First-principles data

compound, space group, case, measured, theory, remark, E_f [eV atom⁻¹]
orthorhombic GaSc2BN4, "Aem2, #39", -, -, rev-vdW-DF2, doubtful: it includes the strain energy of another functional's geometry, -1.3
monoclinic TaNbRu2, "P2/m, #10", -, -, PET-OMat-S (machine-learned potential), -, -0.3
orthorhombic Hf2TiCN2, "Imm2, #44", -, -, DFT (PBE), -, -1.5
LaYNb2O8, C2, -, -, r2SCAN+rVV10, doubtful: it includes the strain energy of another functional's geometry, -3.4
tetragonal KLaZrTiO6, "I-4, #82", -, -, AM05, -, -3.3
trigonal iron thiogallate, -, -, -, rev-vdW-DF2, -, -0.6
monoclinic PdNiGeSi, "P21/m, #11", -, -, r2SCAN+rVV10, -, -0.4
monoclinic InGaSc2O6, "Cm, #8", -, -, MACE-MPA-0 (machine-learned potential), -, -2.7
In5GaTe4Se2, -, sheet, -, DFT (PBEsol), -, -0.3
rhombohedral Mg2TiSnO6, "R3, #146", -, -, DFT (PBEsol), -, -2.6
trigonal Ti3CN2, "P-3m1, #164", -, -, DFT (PBE), doubtful: it includes the strain energy of another functional's geometry, -1.5
elpasolite K2LiAlF6, -, -, -, DFT (PBE), -, -3.2
monoclinic ZrO2, P21/c, -, "formation enthalpy -3.78 eV/atom (monoclinic, 298 K)", DFT (PBEsol), doubtful: it includes the strain energy of another functional's geometry, -3.6
Cu2AlBSe4, I-4, -, -, MS2, doubtful: it includes the strain energy of another functional's geometry, -0.4
monoclinic Hf4ZrTi2IrSi8, "Pm, #6", -, -, optB88-vdW, doubtful: it includes the strain energy of another functional's geometry, -0.6
orthorhombic In2Al5GaAs8, "Imm2, #44", -, -, AM05, doubtful: it includes the strain energy of another functional's geometry, -0.3
tetragonal MnFePtNi5, "P4/mmm, #123", -, -, DFT (PBEsol), -, -0.1
In2Al5PAs6, Cm, -, -, DFT (PBEsol), doubtful: it includes the strain energy of another functional's geometry, -0.4
H4CdZnO4, P2/m, -, -, r2SCAN meta-GGA, doubtful: it includes the strain energy of another functional's geometry, -1.2
hexagonal tantalum nitride, "P-6m2, #187", -, TaN (phase not stated): formation enthalpy -58.2 kcal/mol (298 K), DFT-LDA, -, -1.6
rhombohedral lanthanum titanium trioxide, "R-3c, #167", -, -, WC, -, -3.4
PtCoSi4, R-3m, -, -, rev-vdW-DF2, doubtful: it includes the strain energy of another functional's geometry, -0.4
Mg2Zn2S3Se, Amm2, -, -, DFT (PBEsol), doubtful: it includes the strain energy of another functional's geometry, -1.1
rhombohedral Ge2SiN4, "R3m, #160", -, -, DFT (PBE), doubtful: it includes the strain energy of another functional's geometry, -0.2
orthorhombic Mg2Zn3O5, "Imm2, #44", -, -, DFT (PBEsol), -, -2.0
monoclinic GaAl5As5P, "Pm, #6", -, -, DFT (PBE), -, -0.5
gamma-germanium nitride, "Fd-3m, #227", -, Ge3N4 (phase not stated): formation enthalpy -0.0933 eV/atom, PET-OMat-S+D3(BJ) (machine-learned potential), -, -0.1
tetragonal sodium tantalate, "P4/mbm, #127", -, "NaTaO3 (orthorhombic perovskite, Pnma): formation enthalpy -1378 kJ/mol, or -2.856 eV/atom (powder, 298 K, oxide melt solution calorimetry with thermochemical cycle)", DFT (PBE), doubtful: it includes the strain energy of another functional's geometry, -2.7
orthorhombic Cd2Zn2SnGeO8, "Pmm2, #25", -, -, PBE+D3(BJ), -, -1.4
monoclinic HfTiGe2Si2, "C2, #5", -, -, PW91, doubtful: it includes the strain energy of another functional's geometry, -0.4
monoclinic Ge3Sn5, "Cm, #8", -, -, PW91, doubtful: it includes the strain energy of another functional's geometry, 0.1
hexagonal AgZn2, "P63/mmc, #194", -, -, MACE-MPA-0 (machine-learned potential), -, 0.0